r²SCAN gives Pd₆AgAu₃Sn₂ intermetallic (Cm, #8) an electronic density of states near the Fermi level (within about 0.4 eV) of 0.300 states/eV per atom.
rev-vdW-DF2+U+SOC predicts that Y₃AuZn₂ intermetallic (P3̄m1, #164) has an electronic density of states near the Fermi level (within about 0.4 eV) of 0.809 states/eV per atom.
HSE06 gives ordered Ru₅Si₀.₅Ge₀.₅ (C2/m, #12) an electronic density of states near the Fermi level (within about 0.4 eV) of 0.742 states/eV per atom and an ω_max(Γ) of the simulation cell of 267.7 cm⁻¹.
r²SCAN+SOC predicts that niobium tungsten molybdenum silicide (NbWMo₂Si₈) (Pmmm, #47) has an electronic density of states near the Fermi level (within about 0.4 eV) of 0.211 states/eV per atom.
HSE06+D3(BJ) predicts that Pt₅S₃Se₅Te₂ (P3m1, #156) (remark: doubtful: it relaxed to a cell whose proportions differ from the given one's by over 8%) has an electronic density of states near the Fermi level (within about 0.4 eV) of 0.188 states/eV per atom.
rev-vdW-DF2 gives pyrite-type PtSb2 (Pa-3) (-1.5% biaxial strain in the (001) plane) an electronic density of states near the Fermi level (within about 0.4 eV) of 0.194 states/eV per atom, an E_strain of 8.265 meV atom⁻¹ and an average of the two in-plane principal stresses (tension taken as positive) of -3.920 GPa.
r²SCAN+D3(BJ) gives Sc4Ga3Si5 (Cm) an electronic density of states near the Fermi level (within about 0.4 eV) of 0.443 states/eV per atom.
MS-PBEl predicts that YRuO3 (Pnma) (+2.4% biaxial strain in the (010) plane) has an electronic density of states near the Fermi level (within about 0.4 eV) of 0.408 states/eV per atom, a spin polarization near EF of -51.97 % and a max. atomic spin moment ms of 0.766 Bohr magnetons. In experiments on unstrained YRuO3 (Pnma), the ordered moment is 0.33 μB (for Ru, 1.7 K, neutron powder diffraction).
AM05 gives yttrium hafnium zirconium nitride (Y₄HfZrN₆) (C2/m, #12) (-1.2% (001) biaxial strain) an electronic density of states near the Fermi level (within about 0.4 eV) of 0.187 states/eV per atom.
LDA gives Ta2ZnAl (Amm2) an electronic density of states near the Fermi level (within about 0.4 eV) of 0.482 states/eV per atom.
vdW-DF-C09 gives Zn₂Pb₂BiAsSb₂ (P1, #1) an electronic density of states near the Fermi level (within about 0.4 eV) of 0.211 states/eV per atom and an E_mix (ref. ZnPbAsSb and ZnPbBiSb, both Cc) of 3.218 meV atom⁻¹.
rev-vdW-DF2 gives Ti3TaSe6Te2 (P2/m) (on the lattice of Hf3TaSe6Te2) an electronic density of states near the Fermi level (within about 0.4 eV) of 0.607 states/eV per atom.
r²SCAN gives niobium carbide (NbC) (P6̄2m, #189) an electronic density of states near the Fermi level (within about 0.4 eV) of 0.584 states/eV per atom and an ω_max(Γ) of the simulation cell of 772.7 cm⁻¹.
r²SCAN+rVV10 predicts that lanthanum iridium germanide (LaIrGe) (P4/nmm, #129) has an electronic density of states near the Fermi level (within about 0.4 eV) of 0.636 states/eV per atom.
r²SCAN predicts that TaNb₂Co₆Cu₃ intermetallic (Immm, #71) has an electronic density of states near the Fermi level (within about 0.4 eV) of 0.480 states/eV per atom, a G_VRH of 70.72 GPa, an isotropic Young's modulus in the Voigt–Reuss–Hill (VRH) scheme of 192.7 GPa, an ω_max(Γ) of the simulation cell of 266.9 cm⁻¹, an E_mix (ref. NbCo₂Cu and TaCo₂Cu, both Fm3̄m) of 0.192 meV atom⁻¹ and a Poisson's ratio (Voigt–Reuss–Hill average) of 0.362.
PBEsol predicts that zirconium platinum bismuth antimonide (Zr₆PtBiSb) (P6̄, #174) has an electronic density of states near the Fermi level (within about 0.4 eV) of 0.742 states/eV per atom, a G_VRH of 62.81 GPa, an isotropic Young's modulus in the Voigt–Reuss–Hill (VRH) scheme of 161.3 GPa, an ω_max(Γ) of the simulation cell of 220.2 cm⁻¹, an E_mix (ref. Zr₆PtSb₂ and Zr₆PtBi₂, both P6̄2m) of -0.946 meV atom⁻¹ and a Poisson's ratio (Voigt–Reuss–Hill average) of 0.284.